First-principles data

compound  symmetry  case  theory  remark  result  expt.
moganite (SiO2)  -  [100] axis strained uniaxially by +3%  r2SCAN  -  energy relative to the unstrained structure 2.243 meV atom⁻¹; stress along the uniaxial loading direction (positive for tension) 2.261 GPa  -
rhombohedral perovskite LaAlO3  -  strained +3.6% in shear between [1-100] and [11-20]  PBEsol  -  energy relative to the unstrained structure 4.345 meV atom⁻¹; shearing stress 4.073 GPa  -
C10H18Br2N4O2Sn  P-1  -  HSE06+D3(BJ)  -  calculated minimum vertical band gap 4.882 eV; hole effective mass m_h* harmonically averaged over directions 3.619 mₑ  -
calcium hafnium selenide (Ca3Hf2Se7)  I4/mmm  -  HSE06  -  average volume per atom 27.3 A^3/atom  -
Mn-Ag compound MnAg3  I4/mmm  -  r2SCAN  not the ground state  average volume per atom 17.0 A^3/atom  -
sodium gold chloride (NaAuCl4)  C2/c  -  SCAN  -  average electron effective mass 1.40 mₑ  -
defect chalcopyrite MnGa2Se4  -  [001] axis strained uniaxially by +1%  LDA  -  maximum spin magnetic moment on a single atom 4.240 μB  unstrained MnGa2Se4 (I-4): ordered moment = 4.8 μB (for Mn, neutron powder diffraction at 4.2 and 3 K)
cesium tin chloride (Cs2SnCl6)  I4/mmm  initial symmetry P4/mnc  r2SCAN  -  ΔE relative to Fm-3m 0.01 meV atom⁻¹  -